- AlBAs$_2$ (space group P$\bar{4}$m2): PET-OMAD-S (machine-learned potential) elastic constant C44 63.60 GPa, Poisson's ratio (Hill average) 0.259, Vickers hardness (empirical estimate) 7.891 GPa, longitudinal speed of sound in a polycrystal 6.096 km/s, transverse speed of sound in a polycrystal 3.479 km/s, elastic Debye temperature 438.9 K
- wurtzite ZnS (space group P63mc): PET-OMAD-S (machine-learned potential) elastic constant C44 29.49 GPa, Poisson's ratio (Hill average) 0.299, longitudinal speed of sound in a polycrystal 5.387 km/s, transverse speed of sound in a polycrystal 2.885 km/s, elastic Debye temperature 358.1 K [experimental value: C44 = 28.6 GPa, Poisson's ratio = 0.31 (single crystal); ZnS (F-43m): transverse speed of sound = 2.776 km/s (295 K, Voigt-Reuss-Hill average of measured elastic constants); ZnS (sphalerite, F-43m): longitudinal speed of sound = 5.36 km/s; ZnS (zincblende, F-43m): Debye temperature = 339 K (calorimetric, low-temperature limit)]
- Sr$_2$PBr (space group R$\bar{3}$m): PET-MAD-S 1.6 (machine-learned potential) elastic constant C44 20.08 GPa, Poisson's ratio (Hill average) 0.246, longitudinal speed of sound in a polycrystal 3.997 km/s, transverse speed of sound in a polycrystal 2.319 km/s, elastic Debye temperature 241.8 K
- Cu: r²SCAN elastic constant C44 91.51 GPa, Drude plasma energy (mean over directions) 9.252 eV, resistivity times mean free path, ρλ (mean over directions) 6.583 10⁻¹⁶ Ω m², Poisson's ratio (Hill average) 0.342, longitudinal speed of sound in a polycrystal 5.096 km/s, transverse speed of sound in a polycrystal 2.498 km/s [experimental value: C44 = 75 GPa (single crystal, 300 K), plasma energy = 9 eV (approximate, Drude plasma energy), Poisson's ratio = 0.35 (fcc), longitudinal speed of sound = 4620 m/s, or 4.62 km/s (mode not stated in source), transverse speed of sound = 2325 m/s (fcc)]
- Zr2TiC3 (space group I4/mmm): PET-OMAD-S (machine-learned potential) elastic constant C44 125.4 GPa, Poisson's ratio (Hill average) 0.216, longitudinal speed of sound in a polycrystal 8.237 km/s, transverse speed of sound in a polycrystal 4.958 km/s, elastic Debye temperature 715.6 K
- CuAu-ordered Ga$_{0.5}$Al$_{0.5}$N (space group P$\bar{4}$m2): PET-OMAD-S (machine-learned potential) elastic constant C44 150.4 GPa, Poisson's ratio (Hill average) 0.262, Vickers hardness (empirical estimate) 16.10 GPa, longitudinal speed of sound in a polycrystal 8.352 km/s, transverse speed of sound in a polycrystal 4.745 km/s, elastic Debye temperature 707.7 K
- fluorite-type Ga$_2$Au, fixed PtGa$_2$ cell: RPBE elastic constant C44 23.56 GPa, Poisson's ratio (Hill average) 0.425, longitudinal speed of sound in a polycrystal 3.570 km/s, transverse speed of sound in a polycrystal 1.288 km/s, elastic Debye temperature 164.6 K [experimental value: unstrained Ga2Au (CaF2 type, Fm-3m): Debye temperature = 192 K (calorimetric, from 1.4-4.2 K heat capacity, low-temperature calorimetry)]
- HfWCN (space group P3m1): PET-OMAD-S (machine-learned potential) elastic constant C44 137.2 GPa, Poisson's ratio (Hill average) 0.249, longitudinal speed of sound in a polycrystal 5.945 km/s, transverse speed of sound in a polycrystal 3.437 km/s, elastic Debye temperature 510.0 K
- BiCa$_2$ (space group I4/mmm): PET-OMAD-S (machine-learned potential) elastic constant C44 20.40 GPa, Poisson's ratio (Hill average) 0.204, longitudinal speed of sound in a polycrystal 3.572 km/s, transverse speed of sound in a polycrystal 2.179 km/s, elastic Debye temperature 225.7 K
- PbAgLi$_2$ (space group F$\bar{4}$3m): GGA-PBEsol elastic constant C44 39.92 GPa, Poisson's ratio (Hill average) 0.319
- RbN$_2$ (space group I4/mmm): MACE-MPA-0 (machine-learned potential) elastic constant C44 1.80 GPa, Poisson's ratio (Hill average) 0.330
- rock-salt YS (space group Fm$\bar{3}$m): GGA-PBEsol elastic constant C44 25.00 GPa, Poisson's ratio (Hill average) 0.294, longitudinal speed of sound in a polycrystal 5.872 km/s, transverse speed of sound in a polycrystal 3.171 km/s, elastic Debye temperature 386.1 K [experimental value: C44 = 30 GPa, Poisson's ratio = 0.284 (NaCl type, polycrystal), longitudinal speed of sound = 5794 m/s (NaCl type, polycrystal), transverse speed of sound = 3.18 km/s (from the elastic constants, on a single crystal), Debye temperature = 370 K (from elastic constants, calculated from measured sound velocities, sound velocity)]
- WMoAgAl5 (space group P4/mmm): r²SCAN elastic constant C44 101.2 GPa, Poisson's ratio (Hill average) 0.238, longitudinal speed of sound in a polycrystal 6.397 km/s, transverse speed of sound in a polycrystal 3.750 km/s, elastic Debye temperature 498.9 K
- α-AlF3 (space group R-3c): GGA-PBEsol elastic constant C44 73.99 GPa, longitudinal speed of sound in a polycrystal 6.265 km/s, transverse speed of sound in a polycrystal 4.449 km/s, elastic Debye temperature 644.5 K
- VIr3 (space group Pm-3m): GGA-PBEsol elastic constant C44 288.6 GPa, Poisson's ratio (Hill average) 0.224, longitudinal speed of sound in a polycrystal 5.945 km/s, transverse speed of sound in a polycrystal 3.545 km/s, elastic Debye temperature 488.7 K
- Cd2STe (space group R3m): PET-OMAD-S (machine-learned potential) elastic constant C44 9.30 GPa, Poisson's ratio (Hill average) 0.372, longitudinal speed of sound in a polycrystal 3.442 km/s, transverse speed of sound in a polycrystal 1.556 km/s, elastic Debye temperature 169.5 K
- CsCl-type InPd: LDA elastic constant C44 57.98 GPa, Poisson's ratio (Hill average) 0.394, longitudinal speed of sound in a polycrystal 4.212 km/s, transverse speed of sound in a polycrystal 1.764 km/s, elastic Debye temperature 232.8 K
- WSiC$_2$ (space group P3m1): PET-OMAD-S (machine-learned potential) elastic constant C44 41.62 GPa, Poisson's ratio (Hill average) 0.358, longitudinal speed of sound in a polycrystal 6.144 km/s, transverse speed of sound in a polycrystal 2.890 km/s, elastic Debye temperature 428.8 K
- ordered Hf$_{0.5}$Zr$_{0.5}$N (space group P$\bar{6}$m2): PET-MAD-S 1.6 (machine-learned potential) elastic constant C44 148.5 GPa, Poisson's ratio (Hill average) 0.194, longitudinal speed of sound in a polycrystal 6.580 km/s, transverse speed of sound in a polycrystal 4.056 km/s, elastic Debye temperature 585.6 K
- B1 ScSe: AM05 elastic constant C44 22.70 GPa, Poisson's ratio (Hill average) 0.294, longitudinal speed of sound in a polycrystal 5.299 km/s, transverse speed of sound in a polycrystal 2.863 km/s, elastic Debye temperature 352.5 K
- PdCu$_2$H$_2$ (space group I4/mmm): PET-MAD-S 1.6 (machine-learned potential) elastic constant C44 47.14 GPa, Poisson's ratio (Hill average) 0.375, longitudinal speed of sound in a polycrystal 4.556 km/s, transverse speed of sound in a polycrystal 2.036 km/s, elastic Debye temperature 332.6 K
- CuPt-ordered InP$_{0.5}$As$_{0.5}$: PET-OMAD-S (machine-learned potential) elastic constant C44 23.97 GPa, Poisson's ratio (Hill average) 0.296, Vickers hardness (empirical estimate) 4.189 GPa, longitudinal speed of sound in a polycrystal 4.291 km/s, transverse speed of sound in a polycrystal 2.310 km/s, elastic Debye temperature 256.6 K
- ZnCaO$_2$ (space group I4$_1$/amd): SevenNet-0 (machine-learned potential) elastic constant C44 40.02 GPa, Poisson's ratio (Hill average) 0.322, longitudinal speed of sound in a polycrystal 6.242 km/s, transverse speed of sound in a polycrystal 3.202 km/s, elastic Debye temperature 464.4 K
- ordered Cd$_{0.75}$Zn$_{0.25}$S (space group P$\bar{4}$m2): PET-OMAD-S (machine-learned potential) elastic constant C44 28.01 GPa, Poisson's ratio (Hill average) 0.358, longitudinal speed of sound in a polycrystal 4.368 km/s, transverse speed of sound in a polycrystal 2.052 km/s, elastic Debye temperature 240.9 K
- chalcopyrite GaAgS$_2$ (space group I$\bar{4}$2d): PET-OMAD-S (machine-learned potential) elastic constant C44 23.86 GPa, Poisson's ratio (Hill average) 0.365, longitudinal speed of sound in a polycrystal 4.469 km/s, transverse speed of sound in a polycrystal 2.062 km/s, elastic Debye temperature 250.9 K [experimental value: C44 = 24.1 GPa (chalcopyrite, Brillouin scattering), Poisson's ratio = 0.37, Debye temperature = 255 K]
- ordered NbZr$_{0.5}$Ti$_{0.5}$N$_2$ (space group P4mm): SevenNet-l3i5 (machine-learned potential) elastic constant C44 77.37 GPa, Poisson's ratio (Hill average) 0.317, longitudinal speed of sound in a polycrystal 7.115 km/s, transverse speed of sound in a polycrystal 3.683 km/s, elastic Debye temperature 551.6 K
- half-Heusler NiHfSi: SCAN elastic constant C44 99.12 GPa, Poisson's ratio (Hill average) 0.257, longitudinal speed of sound in a polycrystal 5.686 km/s, transverse speed of sound in a polycrystal 3.253 km/s, elastic Debye temperature 430.1 K
- blue gold (In$_2$Au), under an applied pressure of 4 GPa: GGA-PBEsol elastic constant C44 28.66 GPa, Poisson's ratio (Hill average) 0.378, longitudinal speed of sound in a polycrystal 3.453 km/s, transverse speed of sound in a polycrystal 1.529 km/s, elastic Debye temperature 183.2 K [experimental value: In2Au (CaF2 type, Fm-3m) at ambient pressure: Debye temperature = 187 K (calorimetric, from 1.4-4.2 K heat capacity, low-temperature calorimetry)]
- ordered Sn$_{0.5}$Ge$_{0.25}$Si$_{0.25}$ (space group P$\bar{4}$m2): GFN1-xTB (tight binding) elastic constant C44 19.24 GPa, Poisson's ratio (Hill average) 0.388, Vickers hardness (empirical estimate) 2.392 GPa, longitudinal speed of sound in a polycrystal 4.157 km/s, transverse speed of sound in a polycrystal 1.776 km/s, elastic Debye temperature 196.9 K
- AlGa$_2$Sb$_3$ (space group I$\bar{4}$m2): PET-OMAD-S (machine-learned potential) elastic constant C44 36.02 GPa, Poisson's ratio (Hill average) 0.263, Vickers hardness (empirical estimate) 4.121 GPa, longitudinal speed of sound in a polycrystal 4.067 km/s, transverse speed of sound in a polycrystal 2.308 km/s, elastic Debye temperature 249.5 K
- PbCa$_2$N$_2$ (space group I4/mmm): GGA-PBEsol elastic constant C44 60.31 GPa, Poisson's ratio (Hill average) 0.204, longitudinal speed of sound in a polycrystal 5.170 km/s, transverse speed of sound in a polycrystal 3.152 km/s, elastic Debye temperature 402.9 K
- K4BeSb2 (space group R-3m): PET-OMat-S (machine-learned potential) elastic constant C44 2.09 GPa, Poisson's ratio (Hill average) 0.347, longitudinal speed of sound in a polycrystal 2.841 km/s, transverse speed of sound in a polycrystal 1.376 km/s, elastic Debye temperature 133.2 K